Simulation summary

Calculations on α-germanium telluride (R3m) with PBE0 yield an elastic tensor component C33 of 33.3 GPa, an elastic tensor component C44 of 31.2 GPa and an elastic tensor component C66 of 36.3 GPa.
With BEEF-vdW, we obtain for scheelite YLF an elastic tensor component C33 of 145 GPa, an elastic tensor component C44 of 37.5 GPa and an elastic tensor component C66 of 26.9 GPa. In the lab, LiYF4 (I41/a) shows a C33 of 156 GPa (ultrasonic), a C44 of 40.9 GPa (single crystal) and a C66 of 17.7 GPa (single crystal).
With RPBE, we obtain for hcp scandium an elastic tensor component C33 of 67.8 GPa. Experiment gives it a C33 of 107 GPa (single crystal).
With OFR2, we obtain for C15 MgCu2 an elastic tensor component C33 of 150 GPa, an elastic tensor component C44 of 50.7 GPa and an elastic tensor component C66 of 50.7 GPa. When it is measured, the C44 is 42.3 GPa.
With revTPSS, we obtain for body-centered cubic sodium an elastic tensor component C33 of 8.5 GPa.
With rVV10, we obtain for body-centered cubic lithium an elastic tensor component C33 of 15.4 GPa.
Calculations on LaAuSb2 (P4/nmm) with RPBE yield an elastic tensor component C33 of 73.5 GPa, an elastic tensor component C44 of 26.1 GPa and an elastic tensor component C66 of 38.5 GPa.
Calculations on rock-salt LiCl (Fm-3m) with LAK yield an elastic tensor component C33 of 57.8 GPa, an elastic tensor component C44 of 27.8 GPa and an elastic tensor component C66 of 27.8 GPa. Experimentally, LiCl (Fm-3m) has a C44 of 24.6 GPa (single crystal, 300 K).